Computed values

With PET-OMat-S (machine-learned potential), we obtain for Pd2Ge (Pnma) a volume per atom of 16 Å³/atom.

With PBE, we obtain for Sc4Fe2InAl (Pmmm) (-1.2% biaxial strain in the (010) plane) a volume per atom of 18 Å³/atom.

With PET-OMat-S (machine-learned potential), we obtain for Ga3AlN4 (P-43m) (+2% biaxial strain in the (001) plane) a volume per atom of 12 Å³/atom.

Calculations on Ru4GeSi (P-6m2) with MACE-MPA-0 (machine-learned potential) yield a volume per atom of 14 Å³/atom.

With rigid-ion Morse (force field), we obtain for SnSi2O6 (C222) a volume per atom of 17 Å³/atom.

Calculations on Ti4HgPbC2 (P-6m2) (+0.5% biaxial strain in the (11-20) plane) with MACE-MPA-0 (machine-learned potential) yield a volume per atom of 15 Å³/atom.

With PBEsol, we obtain for InGa2As3 (Cm) a volume per atom of 25 Å³/atom.

As measured, Cu2As2O7 (C2/c) has a volume of 12.40 Å³/atom (293 K, diffraction). Calculations on thortveitite-type Cu2As2O7 with CHGNet 0.3.0 (machine-learned potential) yield a volume per atom of 13 Å³/atom.

Calculations on CuAlTi2O6 (R3) (-0.75% biaxial strain in the (0001) plane) with PBEsol yield a volume per atom of 10 Å³/atom.

Calculations on sulvanite-type Cu3TaS4 with TPSS yield a volume per atom of 21 Å³/atom.

Calculations on Pb2MnHgO4 (P4/mmm) (at 7.5 GPa) with PBE yield a volume per atom of 15 Å³/atom.

Calculations on NiCu3 (C2/m) (+1.5% biaxial strain in the (001) plane) with MACE-MPA-0 (machine-learned potential) yield a volume per atom of 12 Å³/atom.

With MACE-MPA-0 (machine-learned potential), we obtain for Sn2Si3O10 (C2) a volume per atom of 27 Å³/atom.

Calculations on PbBi2SnO6 (R32) (at 6 GPa) with r2SCAN yield a volume per atom of 16 Å³/atom.

With PBE+D3, we obtain for PbZn5S6 (P3m1) a volume per atom of 22 Å³/atom.

Calculations on Li5PS4Cl2 (Amm2) with r2SCAN yield a volume per atom of 18 Å³/atom.

Experimentally, TiO2 (P42/mnm) has a volume of 10.39 Å³/atom (diffraction). Calculations on rutile (TiO2) with PBE yield a volume per atom of 11 Å³/atom.

With SevenNet-l3i5+D3(BJ) (machine-learned potential), we obtain for BaSrTi2O6 (Amm2) (-1.2% biaxial strain in the (001) plane) a volume per atom of 12 Å³/atom.

Calculations on In2GaAs2Sb (P3m1) with PBEsol yield a volume per atom of 28 Å³/atom.

Calculations on Ru6Rh7Co (P3m1) with MACE-MPA-0 (machine-learned potential) yield a volume per atom of 14 Å³/atom.

Calculations on Te4Se5 (P1) (P1 order with 89% unlike pairs) with PBEsol yield a volume per atom of 28 Å³/atom.

Calculations on InGa3P3As (P3m1) with AM05 yield a volume per atom of 22 Å³/atom.

Calculations on Ge3Si11 (R3m) (+1% uniaxial strain along [0001]) with GFN1-xTB (tight binding) yield a volume per atom of 23 Å³/atom.

With rev-vdW-DF2, we obtain for Mo4S3Se4Te (P3m1) a volume per atom of 20 Å³/atom.

Calculations on RhCu (Cmmm) (at 6 GPa) with PBE yield a volume per atom of 13 Å³/atom.

With PBEsol, we obtain for VWC2 (Pmm2) (-1.5% biaxial strain in the (001) plane) a volume per atom of 10 Å³/atom.

With PET-OMAD-S (machine-learned potential), we obtain for Pb2ZrTiO6 (I4mm) (+2% biaxial strain in the (100) plane) a volume per atom of 14 Å³/atom.

With PBE, we obtain for Mo2AlC MAX phase (at 3 GPa) a volume per atom of 13 Å³/atom.

Calculations on MgZn5O6 (R3) (+2% biaxial strain in the (0001) plane) with rigid-ion Morse (force field) yield a volume per atom of 12 Å³/atom.

Measurements on Ag (Fm-3m) find a volume of 17.05 Å³/atom (293 K, diffraction). With PBE, we obtain for fcc Ag a volume per atom of 18 Å³/atom.

Calculations on SrLuAl4Ge4 (P2/m) with PET-MAD-S 1.6 (machine-learned potential) yield a volume per atom of 21 Å³/atom.

With LDA, we obtain for SnPbSeTe (P21/m) a volume per atom of 29 Å³/atom.